WNiSi (Pnma) by DFT-r2SCAN → modulus of rigidity (G) 110 GPa, Young's modulus of elasticity 291 GPa
mullite-type GdMn₂O₅ by DFT-r2SCAN → modulus of rigidity (G) 89 GPa, Young's modulus of elasticity 228 GPa
BaFeIrAs2 (I-4m2) by DFT-r2SCAN → modulus of rigidity (G) 28 GPa, Young's modulus of elasticity 75 GPa
scheelite-type LuAsO₄ by DFT-r2SCAN → modulus of rigidity (G) 84 GPa, Young's modulus of elasticity 216 GPa
CsCl-type FeRh by DFT-r2SCAN → modulus of rigidity (G) 87 GPa, Young's modulus of elasticity 230 GPa [experimental value: Young's modulus 170 GPa (measured Young's modulus)]
Mo5B3 (I4/mcm) by DFT-r2SCAN → modulus of rigidity (G) 179 GPa, Young's modulus of elasticity 450 GPa
ordered W₀.₈₇₅Mo₀.₁₂₅ (R3̄m) by DFT-r2SCAN → modulus of rigidity (G) 155 GPa, Young's modulus of elasticity 400 GPa
Sc₃SnN₂ (P6₃/mmc) by r2SCAN+rVV10 → modulus of rigidity (G) 102 GPa, Young's modulus of elasticity 246 GPa
ordered ScTe₀.₈Se₀.₂ (C2/m) by DFT-r2SCAN → modulus of rigidity (G) 34 GPa, Young's modulus of elasticity 87 GPa
GaSiO₃ (P3̄1m) by DFT-PBEsol → modulus of rigidity (G) 74 GPa, Young's modulus of elasticity 190 GPa
Cu₇Ti₁₀S₂₀ (Cm) by r2SCAN+rVV10 → modulus of rigidity (G) 43 GPa, Young's modulus of elasticity 111 GPa
NaNi3O5 (Pnma) by DFT-r2SCAN → modulus of rigidity (G) 68 GPa, Young's modulus of elasticity 175 GPa
LaPd₃Se₄ (Pm3̄n) by r2SCAN+rVV10 → modulus of rigidity (G) 28 GPa, Young's modulus of elasticity 76 GPa
Cu₃V₄O₁₂ (Im3̄) by DFT-r2SCAN → modulus of rigidity (G) 127 GPa, Young's modulus of elasticity 325 GPa
W2FeB2 (P4/mbm) by DFT-r2SCAN → modulus of rigidity (G) 199 GPa, Young's modulus of elasticity 495 GPa
Sc₂InS₄ (Fd3̄m) by DFT-r2SCAN → modulus of rigidity (G) 20 GPa, Young's modulus of elasticity 54 GPa
Nb3S2 (I4/mmm) by DFT (LDA) → modulus of rigidity (G) 81 GPa, Young's modulus of elasticity 198 GPa
ZnMn2S4 (Fd-3m) by DFT-r2SCAN → modulus of rigidity (G) 17 GPa, Young's modulus of elasticity 47 GPa
Cd₁₁Zn₄PtTe₁₆ (I4̄2m) by r2SCAN+rVV10 → modulus of rigidity (G) 16 GPa, Young's modulus of elasticity 42 GPa
BaPtGe (P2₁3) by DFT-r2SCAN → modulus of rigidity (G) 25 GPa, Young's modulus of elasticity 67 GPa
ZrAl3-type MgPd₃ by DFT-r2SCAN → modulus of rigidity (G) 43 GPa, Young's modulus of elasticity 118 GPa
UTc₂Ni (P4/mmm) by DFT-r2SCAN → modulus of rigidity (G) 86 GPa, Young's modulus of elasticity 229 GPa
CuAl2-type FeSn₂ by DFT-PBEsol → modulus of rigidity (G) 71 GPa, Young's modulus of elasticity 175 GPa
ScOsP (R3) by DFT-r2SCAN → modulus of rigidity (G) 113 GPa, Young's modulus of elasticity 286 GPa